Formula; Symmetry; Case; Method; Remark; Result; measured
K4BeAs2; R-3m, #166; -; r2SCAN+D3(BJ); -; computed direct band gap 1.344 eV; -
BaSr4Ca; P4/mmm; -; PBEsol; -; "elastic stiffness constant C33 16.41 GPa; elastic stiffness constant C44 13.78 GPa; ν_VRH 0.289"; -
Fe3Cu4Ga; P4/mmm; on the lattice of Fe3Co4Ga; HISS; -; computed energy gap 0.00 eV; -
SrCaPb2O6; Pmc2_1, #26; -; SevenNet-l3i5 (machine-learned potential); -; formation energy -1.74 eV/atom; -
MoRu2; C2/c, #15; cell parameters taken from MoNi2; PBEsol; -; intrinsic resistivity at 300 K 9.5 μΩ-cm; -
CdAlSiN3; P2_1, #4; biaxially strained by -1.5% in the (100) plane; HSEsol; without LO-TO splitting; highest-frequency Γ mode without LO–TO splitting 947 cm⁻¹; -
B20 RuGe; P2_13, #198; -3% [001] uniaxial strain, lateral dimensions fixed; PBEsol; doubtful: the gap is so narrow that the bands may be crossed or inverted; computed energy gap 0.04 eV; unstrained RuGe (B20 cubic, P213): band gap = 0.15 eV (ceramic, electrical resistivity)
CsScS2; P-3m1, #164; -; LDA; -; "modulus of rigidity (Hill average) 31.93 GPa; Young's modulus (Voigt–Reuss–Hill average) 81.26 GPa; elastic stiffness constant C11 98.86 GPa; elastic stiffness constant C12 34.85 GPa; elastic stiffness constant C13 33.09 GPa"; -